Computed values

An arsenic dopant on an antimony site in Hf4AlC2Sb (P-6m2) (1 out of 4) was studied in r²SCAN, where its substitution energy E_sub equals -0.73 eV.
The (010) surface of NbO2 (P-1) (8.6 Å film) was studied in GGA-PBEsol, where its electron work function equals 4.42 eV.
Within optB88-vdW, a lutetium dopant on a scandium site in Sc2SnAs (scandium tin arsenide) (R-3m) (1 out of 14) is found to have a D(E) averaged from about 0.4 eV below to about 0.4 eV above E_F of 0.391 states/eV per atom.
The (100) facet of TaPt2Ni intermetallic (Pmmn) (11.0 Å thin film) was studied in r²SCAN, where its electron work function equals 4.99 eV.
A (010) thin film of Cs4RuO4 (cesium ruthenium oxide) (approximately 13 Å thick, indexed in the ordered unit cell, with S on the outermost O sites) was studied in GGA-PBEsol, where its ⟨d_NN⟩ equals 2.381 Å, its thickness between the outermost atoms equals 13.69 Å and its distance from a substituted site to the nearest host atom in the film equals 2.257 Å.
Within GGA-PBEsol, Re substituting for W in WAlO4 (Cmmm) (1 in 4) is found to have a net spin magnetic moment per cell of 0.996 μB.
Si substituting for Ga in Ni3Zn3Ga (R-3m) (1 in 4) was studied in HSE, where its substitution energy E_sub equals -0.02 eV.
Within HSE, a potassium dopant on a rubidium site in α-RbN3 (1 out of 8) is found to have a cell length a of 6.349 Å, a cell length c of 7.558 Å, an average distance from the dopant site to its 8 nearest neighbors of 3.061 Å and a change in cell volume per atom of -1.486 %.
Y2Sc2BBr5 (C2/m) was studied in r²SCAN, where its cell length a equals 17.31 Å, its cell parameter along the b axis equals 3.811 Å and its cell length c equals 8.116 Å.
Rb4InGa5 (Imm2) was studied in HSE, where its computed band-gap energy equals 0.54 eV.
Within PET-OMat-S (machine-learned potential), the (010) facet of Ti2VSi3 (titanium vanadium silicide) (Amm2) (7.5 Å thin film) is found to have a surface formation energy of 1.97 J/m^2.
Within rVV10, AgNCO (P21/m) is found to have a V/N of 15.0 Å3/atom. In the lab, it shows a volume of 14.89 Å³/atom (diffraction).
TiGa (I41/amd) was studied in GGA-PBEsol, where its V/N equals 16.0 Å3/atom.
Within r²SCAN, a neutral As-on-Al antisite (site 2 of 4) in Al3P2As (P-4m2) (48-atom cell) is found to have an average displacement of first-nearest-neighbor atoms away from the defect site of 0.128 Å and a maximum change in position of a host atom of 0.131 Å.
A zinc dopant on a molybdenum site in majindeite (Mg2Mo3O8) (1 out of 6) was studied in GGA-PBEsol (remark: doubtful: a label or description may not fit the structure that was computed), where its D(E) averaged from about 0.4 eV below to about 0.4 eV above E_F equals 0.106 states/eV per atom.
The (110) facet of WRhPt intermetallic (I4mm) (7.8 Å thin film) was studied in DFT-LDA (remark: doubtful: it includes the strain energy of another functional's geometry), where its surface formation energy equals 3.36 J/m^2.
Within CAM-B3LYP, a tellurium dopant on a selenium site (3-fold site) in Mo3Se4 (molybdenum selenide) (R-3) (1 out of 16) (remark: doubtful: the cell isn't fully relaxed) is found to have a computed maximum gap around the Fermi energy of 2.602 eV and a computed highest occupied to lowest unoccupied eigenvalue gap of 2.602 eV. In the lab, undoped Mo3Se4 (Chevrel phase, R-3) shows a band gap of 0 eV (a metal, no gap).
The (100) facet of KCuO2 (potassium copper oxide) (Cmcm) (6.7 Å thin film) was studied in HSEsol, where its computed minimum direct band gap equals 2.463 eV.
The (001) facet of AuAg2Sn4 intermetallic (C2/m) (16.6 Å thin film) was studied in r²SCAN, where its electron work function equals 4.17 eV.
The (110) surface of CsRbTe3 (Cmc21) (6.8 Å film) was studied in GGA-PBEsol, where its electron affinity (EA) equals 2.91 eV.
A scandium dopant on a hafnium site in Cu2HfP2 (copper hafnium phosphide) (P-3m1) (1 out of 6) was studied in HSE, where its substitution energy E_sub equals -0.56 eV.
Within HSE, a cadmium dopant on an aluminum site in RuCu3Al8 intermetallic (Pm-3m) (1 out of 32) is found to have a substitution energy E_sub of 1.03 eV.
Within optB86b-vdW, Se substituting for As in K2SiAs2 (Ibam) (1 in 12) (remark: doubtful: it includes the strain energy of another functional's geometry) is found to have a substitution energy E_sub of -0.15 eV.
SnN2 (Pa-3) was studied in HSE (remark: doubtful), where its E_form equals 0.49 eV atom⁻¹.
Within r²SCAN, a cadmium dopant on a magnesium site in Mg3Y3Cu2Ga intermetallic (P-62m) (1 out of 9) is found to have a D(E) averaged from about 0.4 eV below to about 0.4 eV above E_F of 0.660 states/eV per atom.
Within r²SCAN, a neutral silver-on-lanthanum antisite (next to 3 Ag and 4 Ni) in La2NiAg intermetallic (P2_1/m) (32-atom supercell) is found to have a D(E) averaged from about 0.4 eV below to about 0.4 eV above E_F of 0.806 states/eV per atom.
Within DFT-LDA, a (001) thin film of MgPd2As (magnesium palladium arsenide) (approximately 8 Å thick, indexed in the unit cell of the ordered structure) is found to have a D(E) averaged from about 0.2 eV below to about 0.2 eV above E_F of 0.463 states/eV per atom.
Within HSE03, ZrTiTa2Si8 (Amm2) is found to have a D(E) averaged from about 0.4 eV below to about 0.4 eV above E_F of 0.362 states/eV per atom.
The (101) surface of rutile SnO2 (P42/mnm) (8.0 Å film) was studied in PBEsol+D3(BJ) (remark: doubtful: it includes the strain energy of another functional's geometry), where its surface formation energy equals 2.00 J/m^2.
A two-dimensional crystal of ScGeSe3 (Cmc2_1) (1L nanosheet) was studied in vdW-DF-C09, where its electron work function equals 5.85 eV.
Within HISS, Mg4Ag4Zn7Ga intermetallic (C2/m) (two dopants in close proximity) (remark: doubtful: it includes the strain energy of another functional's geometry) is found to have a pair binding energy (negative = bound) of 0.044 eV.
Within SevenNet-l3i5 (machine-learned potential), a manganese dopant on a titanium site in TiSi2 (titanium silicide) (P3_212) (1 out of 9) is found to have a substitution energy E_sub of 1.03 eV.